With r²SCAN+D3(BJ), we obtain for Mg2Zn2SeTe3 (Pm) (remark: doubtful: it includes the strain energy of another functional's geometry) a ΔE_f of -0.81 eV per atom.
Calculations on a neutral Si interstitial in Zn2SiO4 (I-42d) (28-atom cell, from the pure elements) with GGA-PBE (remark: doubtful: it includes the strain energy of another functional's geometry) yield a defect formation energy of 4.88 eV.
Calculations on a neutral Zn-on-In antisite in InGaZnO4 (Imma) (28-atom cell) with r²SCAN+D4 yield a total magnetic moment per cell of 1 Bohr magnetons and a largest on-site spin moment of 0.130 Bohr magnetons.
With WC, we obtain for a neutral In monovacancy (V_In) in Mg2In3AlO8 (R-3m) (supercell size: 28 atoms, reference: pure elements) (remark: doubtful: it includes the strain energy of another functional's geometry) a defect formation energy of 8.31 eV.
With GGA-PBEsol, we obtain for PdPtGeSi (P4mm) an atomic volume of 14.9 Å^3/atom.
Calculations on a Mn-on-Ni substitution (Mn_Ni) (next to 12 Ni) in Fe2Ni3 (R-3m) (doped with 16.7% manganese) with GGA-PBEsol yield a density of states N(E) averaged over approximately E_F ± 0.4 eV of 1.345 states/eV per atom, a spin polarisation of the electronic states near the Fermi level of -29.31 %, a total magnetic moment per cell of 14.44 Bohr magnetons and a largest on-site spin moment of 2.551 Bohr magnetons.
With PBE0@PBE, we obtain for phenacite-type germanium(IV) nitride a calculated band gap of 4.34 eV.
Calculations on a vanadium-on-Mo substitution (site 2 of 2) in CaCdMo2O8 (I-4) (1/4 substitution) with GGA-PBEsol yield an a of 5.151 Å, a length of lattice vector c of 11.22 Å, an average distance from the impurity site to the 4 nearest atoms of 1.730 Å and an atomic volume change ΔΩ/Ω_0 of -1.103 %.
Calculations on SnSiO4(010) (Cmmm) (slab thickness = 12.9 Å) with GGA-PBE yield a calculated band gap of 1.55 eV.
Calculations on a neutral La monovacancy (V_La) in lanthanum diantimonide (Cmce) (24-atom supercell, Sb-rich conditions) with PET-OMat-S (machine-learned potential) yield a defect formation energy of 1.01 eV.
In the lab, bulk Hf2SSe3 (alloy, P-3m1) shows a band gap of 1.35 eV (300 K, optical absorption edge). With HSE06@PBE, we obtain for a freestanding sheet of Hf2SSe3 (Pm) (1L) a calculated E_g^dir of 1.568 eV.
Calculations on magnesium metagermanate(001) (C2/m) (slab thickness = 5.9 Å) with GGA-PBE yield a conduction band minimum below the vacuum level of 4.45 eV.
With PET-OMAD-S+D3(BJ) (machine-learned potential), we obtain for a freestanding sheet of 1T-hafnium disulphide (P-3m1) (layer count 5) a cleaving energy of 0.70 J/m2.
Experimentally, bulk SiO2 (P42/mnm) has an optical gap of 8.75 eV (single crystal, 290 K, optical absorption threshold). With PBEsol0, we obtain for rutile-type silicon dioxide(001) (slab thickness = 8.0 Å) a calculated band gap of 5.25 eV.
With GGA-PBEsol, we obtain for CrB-type vanadium monoboride(001) (slab thickness = 4.5 Å) (remark: doubtful: it includes the strain energy of another functional's geometry) a γ_surf of 4.23 J/m2.
With HSE, we obtain for Ge4TeS3 (R3m) (remark: doubtful) a calculated band gap of 1.40 eV.
With GGA-PBE, we obtain for Ni2AuBi(110) (Fm-3m) (slab thickness = 8.9 Å) a work function Φ of 4.41 eV.
Calculations on HgZn2S2Se(100) (Imm2) (slab thickness = 7.9 Å) with PBE+D4 (remark: doubtful: it includes the strain energy of another functional's geometry) yield a γ_surf of 0.48 J/m2.
With PET-MAD-S 1.6 (machine-learned potential), we obtain for PtAs(11-20) (P63/mmc) (slab thickness = 5.8 Å) a γ_surf of 0.80 J/m2.
With GGA-PBEsol, we obtain for the (11-20) surface of HfSiC2 (R3m) (4.9 Å film) a valence band maximum below the vacuum level of 3.76 eV.
With GGA-PBEsol, we obtain for a neutral Ni monovacancy (V_Ni) in PtNi2 (Immm) (periodic cell with 27 atoms) (remark: doubtful) a total magnetic moment per cell of 15.51 Bohr magnetons.
Calculations on a neutral O vacancy (site 2 of 2) in Li3Al2GaO6 (C2/m) (48-atom cell, from the pure elements) with MACE-MPA-0 (machine-learned potential) yield a defect formation energy of 6.60 eV.
Calculations on a Te-on-S substitution (Te_S) (next to 3 Cd and 1 Hg) in HgCdS2 (P63mc) (1/16 substitution) with PBE+D3(BJ) (remark: doubtful: it includes the strain energy of another functional's geometry) yield a substitution energy of 0.84 eV.
Calculations on LaYTa2O8 (C2) with vdW-DF-cx (remark: doubtful: it includes the strain energy of another functional's geometry) yield a ΔE_f of -3.47 eV per atom.
Calculations on Hf2Zr4CN5 (C2/m) with PET-MAD-S 1.6 (machine-learned potential) yield a G_Hill of 142.2 GPa, an aggregate Young's modulus Y (VRH) of 348.3 GPa, a highest Gamma-point phonon wavenumber of the calculated cell of 592.6 cm-1, a mixing energy relative to Hf6CN5 and Zr6CN5 in the C2/m structure of -11.48 meV atom⁻¹, a Voigt-Reuss-Hill Poisson ratio ν_VRH of 0.225 and a v_L (polycrystal) of 6.609 km/s.
Calculations on a neutral Si monovacancy (V_Si) (next to 4 Co) in Co2NiSi6 (I4/mmm) (periodic cell with 45 atoms) with GGA-PBE yield a density of states N(E) averaged over approximately E_F ± 0.4 eV of 0.281 states/eV per atom.
Calculations on Cd2MgZnSn4O12 (R3) with GGA-PBE yield an average electron effective mass of 0.19 m_e.
Calculations on a freestanding sheet of ZnGeBr6 (R3) (1L) with optB86b-vdW yield a conduction band minimum below the vacuum level of 5.59 eV.
Calculations on a (001) film of NaTl (about 8 Å thick, with Rb for the outermost Na) with GGA-PBEsol yield an avg. NN distance r_NN of 3.350 Å, a separation of the outermost nuclei along the surface normal of 7.849 Å and a separation between a replacement atom and the closest atom in the rest of the thin film of 3.916 Å.
Calculations on CaBe2CS(11-20) (P3m1) (slab thickness = 3.4 Å) with PET-OMat-S (machine-learned potential) yield a γ_surf of 0.55 J/m2.
Calculations on InAlS3 (Cc) with PBE+D3(BJ) yield an average electron effective mass of 0.31 m_e.
With GGA-PBEsol, we obtain for a neutral Th monovacancy (V_Th) in Th2CeO6 (Immm) (supercell size: 36 atoms, reference: pure elements) a defect formation energy of 18.45 eV.